{"compound": "CaSn2Se3", "space_group": "No. 71", "method": "DFT (PBEsol)", "remark": "doubtful", "total (electronic + ionic) dielectric constant": 96}
{"compound": "NaAlP2S6", "space_group": "No. 5", "method": "PET-MAD-S 1.6+D3(BJ) (machine-learned potential)", "average volume per atom [A^3/atom]": 21}
{"compound": "RuPt2NiAl4", "space_group": "Cmmm", "method": "MS-B86bl", "theoretical electronic band gap [eV]": 0.0}
{"compound": "delta-Pd2Al3", "method": "DFT (PBEsol)", "average volume per atom [A^3/atom]": 16}
{"compound": "Rh6CuNiAl4", "space_group": "No. 139", "system": "-2.25% isotropic strain within the (100) plane", "method": "AM05", "density of states within about 0.4 eV of the Fermi energy [states/eV per atom]": 0.720, "spin polarization around the Fermi energy [%]": -25.84, "largest local magnetic moment (spin contribution) [μB]": 0.818}
{"compound": "SrCu2Al3", "space_group": "P6/mmm", "method": "DFT (PBEsol)", "resistivity–mean free path product in the basal plane [10⁻¹⁶ Ω m²]": 14.69, "c-axis resistivity scaling figure of merit (ρ0λ) [10⁻¹⁶ Ω m²]": 14.92, "νH": 0.215, "longitudinal wave velocity of the polycrystalline aggregate [km s⁻¹]": 5.890, "shear sound speed (polycrystalline) [km s⁻¹]": 3.550, "Debye temperature from elastic wave velocities [K]": 449.1}
{"compound": "NaRhF6", "space_group": "No. 148", "method": "DFT-LDA", "average volume per atom [A^3/atom]": 11}
{"compound": "W3Ir5", "space_group": "Amm2", "method": "r2SCAN meta-GGA", "average volume per atom [A^3/atom]": 15}
{"compound": "ordered Ta0.8Nb0.2W", "space_group": "No. 123", "method": "HSE06 hybrid DFT", "K0 [GPa]": 260}
{"compound": "1T-palladium diselenide", "space_group": "No. 164", "system": "shear strain of +1.5% between the [0001] and [1-100] directions", "method": "HSE06 hybrid DFT", "theoretical electronic band gap [eV]": 0.0, "experimental value": "unstrained PdSe2 (layered pentagonal, Pbca): band gap 0.5 eV (optical transmission and reflection)"}
{"compound": "ordered Mg0.5Zn0.5O", "space_group": "No. 115", "method": "TASK", "theoretical electronic band gap [eV]": 3.3, "experimental value": "Mg0.5Zn0.5O (alloy): band gap 4.5 eV (film)"}
{"compound": "RhNi2Mg3", "space_group": "No. 123", "method": "r2SCAN meta-GGA", "enthalpy of formation [eV per atom]": -0.2}
{"compound": "Mg2LaCu2", "space_group": "No. 139", "method": "r2SCAN meta-GGA", "enthalpy of formation [eV per atom]": -0.1}
{"compound": "LaNiO4", "space_group": "No. 2", "system": "+2% uniaxial deformation along [001]", "method": "HISS", "remark": "doubtful", "theoretical electronic band gap [eV]": 3.2}
{"compound": "V4AlMo3", "space_group": "No. 69", "method": "r2SCAN+rVV10", "density of states within about 0.2 eV of the Fermi energy [states/eV per atom]": 0.689}
{"compound": "InS (indium monosulfide)", "space_group": "No. 12", "method": "vdW-DF-C09", "average volume per atom [A^3/atom]": 26, "experimental value": "InS (Pnnm): volume 23.29 Å³/atom (diffraction)"}
{"compound": "Be3CdTe4", "space_group": "No. 8", "method": "OFR2", "theoretical electronic band gap [eV]": 1.9}
{"compound": "WAl2", "space_group": "No. 63", "system": "6 GPa", "method": "r2SCAN meta-GGA", "longest W bond length in the first coordination shell [angstrom]": 3.076, "volume change [%]": -3.257}
{"compound": "1T-manganese diselenide", "method": "rVV10", "density of states within about 0.4 eV of the Fermi energy [states/eV per atom]": 0.570, "spin polarization around the Fermi energy [%]": -21.02, "largest local magnetic moment (spin contribution) [μB]": 2.969, "experimental value": "MnSe2 (pyrite, Pa-3): ordered moment 5 μB (for Mn)"}
{"compound": "Cu5InSb", "space_group": "No. 123", "method": "WC", "density of states within about 0.2 eV of the Fermi energy [states/eV per atom]": 0.325}
{"compound": "Mg2NCl (magnesium nitride chloride)", "space_group": "No. 194", "method": "r2SCAN meta-GGA", "theoretical electronic band gap [eV]": 3.1}
{"compound": "CsInF2Cl2", "space_group": "No. 123", "method": "r2SCAN meta-GGA", "median photon energy of the optical transitions [eV]": 11.02}
{"compound": "TiNbRu3Ga", "space_group": "No. 38", "system": "-1.5% uniaxial deformation along [001]", "method": "PET-OMat-S (machine-learned potential)", "average volume per atom [A^3/atom]": 15}
{"compound": "Ta2NbVN4", "space_group": "No. 99", "method": "r2SCAN meta-GGA", "remark": "not the ground state; doubtful", "density of states within about 0.2 eV of the Fermi energy [states/eV per atom]": 0.544}
{"compound": "Mg4ZnCd3In4", "space_group": "No. 215", "method": "HSE06 hybrid DFT", "density of states within about 0.4 eV of the Fermi energy [states/eV per atom]": 0.331, "largest normal-mode wavenumber at the simulation cell's Brillouin-zone center [cm-1]": 200.3, "energy of mixing ΔE_mix (reference states: MgZnIn and MgCdIn, both in space group F-43m) [meV/atom]": -2.644}
{"compound": "Sb2S3 (antimony trisulfide)", "space_group": "No. 14", "system": "(010)-plane biaxial strain: +1.6%, cell clamped out of plane", "method": "rVV10", "lowest ω_opt(Γ) (< 0 if imaginary) [cm-1]": 24.78}
{"compound": "Rh2InSn3", "space_group": "Fmm2", "method": "BEEF-vdW", "average volume per atom [A^3/atom]": 21}
{"compound": "AgCuIn", "space_group": "No. 107", "method": "HSE06 hybrid DFT", "average volume per atom [A^3/atom]": 17}
{"compound": "Pt7In", "space_group": "Fm-3m", "method": "PET-MAD-S 1.6 (machine-learned potential)", "lowest ω_opt(Γ) (< 0 if imaginary) [cm-1]": 73.16}
{"compound": "Mn2PtSn", "space_group": "No. 216", "method": "PET-OMat-S (machine-learned potential)", "remark": "not the ground state", "stiffness matrix element C11 [GPa]": 39.28, "stiffness matrix element C12 [GPa]": 70.73, "stiffness matrix element C44 [GPa]": 58.59}
{"compound": "Li2Cu2TiS4", "space_group": "I-42m", "method": "r2SCAN meta-GGA", "calculated density [g cm⁻³]": 3.088, "mean nearest-neighbour distance [angstrom]": 2.316, "a-axis lattice constant [angstrom]": 5.502, "unit-cell edge length c [angstrom]": 11.27, "average distance from the Li site to its 4 nearest neighbors [angstrom]": 2.477}
{"compound": "Hf3Se4Te2", "space_group": "P-3m1", "method": "rVV10", "remark": "without LO-TO splitting", "highest optical phonon frequency at Γ [cm-1]": 207}